Simulation summary

## sodium bismuth oxide NaBiO3 (R3c, #161)
r2SCAN meta-GGA results
calculated band-gap energy: 0.79 eV
observed: NaBiO3 (R-3): band gap = 2.6 eV

## potassium lead sulfide K2Pb2S3 (I213, #199)
r2SCAN meta-GGA results
formation energy from the elements: -0.96 eV/atom

## lead tin telluride Pb5Sn2Te8 (P-3m1, #164), (0001) face
r2SCAN meta-GGA results
E_vac − E_F: 5.30 eV

## ThSF2 (Pmmn, #59)
r2SCAN meta-GGA results
net magnetization: 0.00 μB per atom

## GeS (010) surface (P1, #1)
r²SCAN+rVV10 results
E_vac − E_VBM (semilocal DFT): 5.30 eV
E_vac − E_CBM (semilocal DFT): 4.21 eV
observed: GeS (Pnma): electron affinity = 4.11 eV (photoemission ionisation energy minus band gap); GeS (orthorhombic layered, Pnma): ionisation energy = 5.74 eV (XPS)

## intermetallic NaLi2Au2 (P4/mbm, #127)
DFT-LDA results
density: 8.92 g cm⁻³
D(E_F): 0.26 per eV per atom

## as-grown diamond (C) with 10^19 cm⁻³ B doping (growth temperature 1100 °C)
VASP (PBEsol) results
remark: in holes, at the solubility limit
log10 of the maximum achievable doping in cm⁻³: 18.28

## Y6TeO12 (R-3)
r2SCAN meta-GGA results
density: 5.49 g cm⁻³
energy relative to the most stable decomposition products: -42 meV per atom
cohesive energy (E_coh): 6.62 eV/atom

## TaNi2 (I4/mmm), (103) surface, no spin
DFT (PBE) results
γ_surf: 2.63 J/m²

## aluminum-doped GeO2 with a dopant concentration of 10^15 cm⁻³, annealed at 1000 °C after growth at 1200 °C, an anion share of 0.9 and a hydrogen partial pressure of 10^0 bar
VASP (PBEsol) results
remark: hydrogen from H2 or its compound with the anion, whichever gives it the lower chemical potential
acceptor level above the valence band maximum: 0.112 eV

## magnesium palladium antimonide Mg3Pd13Sb2 (P4/mmm, #123)
r2SCAN meta-GGA results
formation energy from the elements: -0.49 eV/atom

## H/Ge1Si1/H (strain ε = −1%, hole density p_2D = 15×10¹² cm⁻²)
VASP (PBE, rigid bands) results
Stark shift ΔE_g: 64 meV